First-principles data

[hybrid DFT (HSE06)] CoSb2O3Br2, Pb incorporated on the Sb sublattice (PbSb) in a sheet, 12.5% Pb-doped (remark: not the ground state; doubtful): theoretical maximum bandgap in the neighbourhood of the Fermi energy = 1.766 eV
[hybrid DFT (HSE06)] tetragonal Ge5Si7 in P-4m2, Al incorporated on the Si sublattice (AlSi) (site 1 of 4), substituted fraction x = 1/28: theoretical maximum bandgap in the neighbourhood of the Fermi energy = 0.781 eV, theoretical HOMO-LUMO gap = 0.000 eV
[hybrid DFT (HSE06)] tetragonal LiO in P42/mnm: theoretical maximum bandgap in the neighbourhood of the Fermi energy = 5.404 eV, theoretical HOMO-LUMO gap = 5.404 eV [observed: LiO (P63/mmc): optical gap 3.0 eV (powder, 295 K, UV/Vis diffuse reflectance)]
[DSH] cubic Mg2Si, Cr incorporated on the Mg sublattice (CrMg), substituted fraction x = 1/32: theoretical maximum bandgap in the neighbourhood of the Fermi energy = 0.241 eV, theoretical HOMO-LUMO gap = 0.000 eV, total spin magnetic moment of the cell = 4 μ_B, highest spin moment of any atom = 4.150 μ_B [observed: undoped Mg2Si (cubic, Fm-3m): band gap 0.77 eV]
[vdW-DF] K4IrO4 in C2/m: theoretical maximum bandgap in the neighbourhood of the Fermi energy = 0.352 eV, theoretical HOMO-LUMO gap = 0.352 eV
[AM05] Ga6N3P2As in C222, Si substituting for P, 1 in 4: theoretical maximum bandgap in the neighbourhood of the Fermi energy = 0.282 eV, theoretical HOMO-LUMO gap = 0.000 eV
[hybrid DFT (HSE06)] AlScO3 perovskite in Pnma, La incorporated on the Sc sublattice (LaSc), substituted fraction x = 1/8: theoretical maximum bandgap in the neighbourhood of the Fermi energy = 6.422 eV, theoretical HOMO-LUMO gap = 6.422 eV
[MN15] monoclinic Sc2O3, Ru incorporated on the Sc sublattice (RuSc) (site 2 of 3), substituted fraction x = 1/12: theoretical maximum bandgap in the neighbourhood of the Fermi energy = 5.099 eV, theoretical HOMO-LUMO gap = 5.099 eV, total spin magnetic moment of the cell = 1 μ_B, highest spin moment of any atom = 0.846 μ_B [observed: undoped Sc2O3 (Ia-3): band gap 6.0 eV (approximate)]
[hybrid DFT (HSE06)] monoclinic Sn3Ge4Se2Te5 in Cm: theoretical maximum bandgap in the neighbourhood of the Fermi energy = 0.226 eV, theoretical HOMO-LUMO gap = 0.226 eV
[DFT (r2SCAN)] monoclinic Cr3KS5 in C2/m, Mn incorporated on the Cr sublattice (MnCr) (site 1 of 4), substituted fraction x = 1/12 (remark: not the ground state): theoretical maximum bandgap in the neighbourhood of the Fermi energy = 0.394 eV, theoretical HOMO-LUMO gap = 0.394 eV
[hybrid DFT (HSE06)] chalcopyrite MgSiP2 in I-42d, Ga incorporated on the Si sublattice (GaSi), substituted fraction x = 1/16: theoretical maximum bandgap in the neighbourhood of the Fermi energy = 1.856 eV, theoretical HOMO-LUMO gap = 0.000 eV [observed: undoped MgSiP2 (chalcopyrite, I-42d): band gap 2.03 eV]
[hybrid DFT (HSE06)] cubic MgO in Fm-3m: theoretical maximum bandgap in the neighbourhood of the Fermi energy = 6.542 eV, theoretical HOMO-LUMO gap = 6.542 eV [observed: band gap 7.8 eV (magnesia)]
[DFT-PBEsol] tetragonal PtLi2F6 in P42/mnm: theoretical maximum bandgap in the neighbourhood of the Fermi energy = 2.518 eV, theoretical HOMO-LUMO gap = 2.518 eV
[PBE0] tetragonal LaCs3I6 in P42/m: theoretical maximum bandgap in the neighbourhood of the Fermi energy = 5.013 eV, theoretical HOMO-LUMO gap = 5.013 eV
[hybrid DFT (HSE06)] stannite SnCdCu2S4 in I-42m: theoretical maximum bandgap in the neighbourhood of the Fermi energy = 1.121 eV, theoretical HOMO-LUMO gap = 1.121 eV [observed: band gap 1.38 eV (tetragonal)]
[hybrid DFT (HSE06)] rhombohedral GaLaO3, Sb incorporated on the Ga sublattice (SbGa), substituted fraction x = 1/6: theoretical maximum bandgap in the neighbourhood of the Fermi energy = 2.964 eV, theoretical HOMO-LUMO gap = 2.964 eV [observed: undoped GaLaO3 (Pnma): band gap 4.4 eV]
[DD-RSH-CAM] tetragonal In2CuLiS4 in I-4, neutral In on the Cu site (InCu), supercell of 40 atoms: theoretical maximum bandgap in the neighbourhood of the Fermi energy = 1.477 eV, theoretical HOMO-LUMO gap = 1.301 eV
[DFT (r2SCAN)] chalcopyrite AlAgS2 in I-42d, Ru incorporated on the Ag sublattice (RuAg), substituted fraction x = 1/10: theoretical maximum bandgap in the neighbourhood of the Fermi energy = 1.351 eV, theoretical HOMO-LUMO gap = 1.351 eV [observed: AlAgS2 (I-42d): band gap 3.19 eV (the energy of the direct band-edge exciton, at 300 K, by thermoreflectance spectroscopy, on a single crystal)]
[DFT-PBEsol] AsSeCl, neutral Se on the Cl site (SeCl) in a sheet, supercell of 36 atoms: theoretical maximum bandgap in the neighbourhood of the Fermi energy = 1.185 eV, theoretical HOMO-LUMO gap = 0.000 eV
[evGW@r²SCAN] orthorhombic Ca3C3Cl2 in Cmcm, Sr incorporated on the Ca sublattice (SrCa) (8-fold site), substituted fraction x = 1/12: theoretical maximum bandgap in the neighbourhood of the Fermi energy = 3.065 eV, theoretical HOMO-LUMO gap = 3.065 eV
[r²SCAN+D3(BJ)-ATM] monoclinic Mo2W2S5Se3 in Cm, vanadium incorporated on the Mo sublattice (next to 3 S and 3 Se), substituted fraction x = 1/4 (remark: doubtful: the moment doesn't fit the electron count, so bands are partly filled on this k-mesh): theoretical maximum bandgap in the neighbourhood of the Fermi energy = 0.443 eV, theoretical HOMO-LUMO gap = 0.000 eV
[hybrid DFT (HSE06)] tetragonal TaScBa2O6 in P4/mmm, neutral missing O atom (VO) (next to 2 Ta), supercell of 40 atoms: theoretical maximum bandgap in the neighbourhood of the Fermi energy = 2.681 eV, theoretical HOMO-LUMO gap = 1.698 eV [observed: undoped TaScBa2O6 (Fm-3m): band gap 4.66 eV (powder, diffuse reflectance)]
[r²SCAN+rVV10] orthorhombic InScMgS4 in Imma, Cr incorporated on the Sc sublattice (CrSc), substituted fraction x = 1/4: theoretical maximum bandgap in the neighbourhood of the Fermi energy = 1.107 eV, theoretical HOMO-LUMO gap = 1.107 eV
[hybrid DFT (HSE06)] Al8PAs6Sb in Pmm2, Se substituting for Sb, 1 in 4: theoretical maximum bandgap in the neighbourhood of the Fermi energy = 1.649 eV, theoretical HOMO-LUMO gap = 0.000 eV
[B1WC] monoclinic Bi2Sb2SeTe5 in C2/m: theoretical maximum bandgap in the neighbourhood of the Fermi energy = 0.721 eV, theoretical HOMO-LUMO gap = 0.721 eV
[DD-RSH-CAM] monoclinic HfAg2Fr2Se4 in C2, Hg incorporated on the Ag sublattice (HgAg) (site 1 of 2), substituted fraction x = 1/8: theoretical maximum bandgap in the neighbourhood of the Fermi energy = 1.481 eV, theoretical HOMO-LUMO gap = 0.915 eV, total spin magnetic moment of the cell = 1 μ_B, highest spin moment of any atom = 0.232 μ_B
[B3LYP] stannite SnZnAg2S4: theoretical maximum bandgap in the neighbourhood of the Fermi energy = 1.632 eV, theoretical HOMO-LUMO gap = 1.632 eV
[hybrid DFT (HSE06)] Sb6S4Se2Te3, sheet: theoretical maximum bandgap in the neighbourhood of the Fermi energy = 1.027 eV, theoretical HOMO-LUMO gap = 1.027 eV
[r²SCAN+D3(BJ)] trigonal Zn5HgMg2S8 in P3m1, Sb incorporated on the S sublattice (SbS) (site 3 of 8), substituted fraction x = 1/24 (remark: doubtful: the moment doesn't fit the electron count, so bands are partly filled on this k-mesh): theoretical maximum bandgap in the neighbourhood of the Fermi energy = 1.261 eV, theoretical HOMO-LUMO gap = 0.000 eV
[DFT (r2SCAN)] monoclinic Al3Ga3N5P in Cm: theoretical maximum bandgap in the neighbourhood of the Fermi energy = 0.310 eV, theoretical HOMO-LUMO gap = 0.310 eV
[HISS] Fr2AsCl5 in I4mm, neutral Fr vacancy, 32-atom cell: theoretical maximum bandgap in the neighbourhood of the Fermi energy = 4.005 eV, theoretical HOMO-LUMO gap = 0.000 eV, total spin magnetic moment of the cell = 1 μ_B, highest spin moment of any atom = 0.102 μ_B
[TASK] monoclinic SnPSe3 in P21/c, Bi incorporated on the Se sublattice (BiSe) (site 2 of 3), substituted fraction x = 1/24: theoretical maximum bandgap in the neighbourhood of the Fermi energy = 1.455 eV, theoretical HOMO-LUMO gap = 0.000 eV [observed: undoped SnPSe3 (P21/c): band gap 1.73 eV (single crystal)]